Computed values

We ran optB88-vdW on rhombohedral BrCl4Na5 (R-3m, #166) (-2.25% biaxial strain in the (0001) plane) and found that its mean in-plane stress, positive in tension is -1.164 GPa. We ran PET-OMat-S (machine-learned potential) on monoclinic CoGe2Ni3Si2 (Pm, #6) (-1.5% uniaxial strain along [010]) and found that its volume is 12.7 Å³ per atom. When monoclinic MoS4W (C2/m, #12) (at 1.5 GPa) is calculated with GFN1-xTB (tight binding), the volume is 16.9 Å³ per atom. When rhombohedral N5Sc3Y2 (R-3m, #166) (+1% biaxial strain in the (0001) plane) is calculated with WC, the calculated band gap is 0.00 eV. We ran PET-MAD-S 1.6 (machine-learned potential) on orthorhombic AgAuCu2 (Pmm2, #25) (+0.5% biaxial strain in the (001) plane) and found that its volume is 14.8 Å³ per atom. When α-Sn (+0.75% biaxial strain in the (001) plane) is calculated with GFN1-xTB (tight binding) (remark: without LO-TO splitting), the highest zone-center phonon is 213 cm⁻¹. Experimentally, Sn (diamond cubic (alpha-Sn), Fd-3m) has a highest zone-centre phonon of 198 cm⁻¹ (film, 300 K, Raman spectroscopy). When Ta2VC3 (P-3m1) is calculated with DFT-r2SCAN, the density of states within about 0.2 eV of the Fermi level is 0.400 states/eV per atom. When GaInN2 (P4/mmm) is calculated with DFT-PBE, the shear modulus (Hill average) is 103.3 GPa, the Young's modulus (Hill average) is 258.4 GPa, the elastic constant C11 is 333.6 GPa, the elastic constant C12 is 53.97 GPa, the elastic constant C13 is 127.9 GPa and the elastic constant C33 is 266.8 GPa.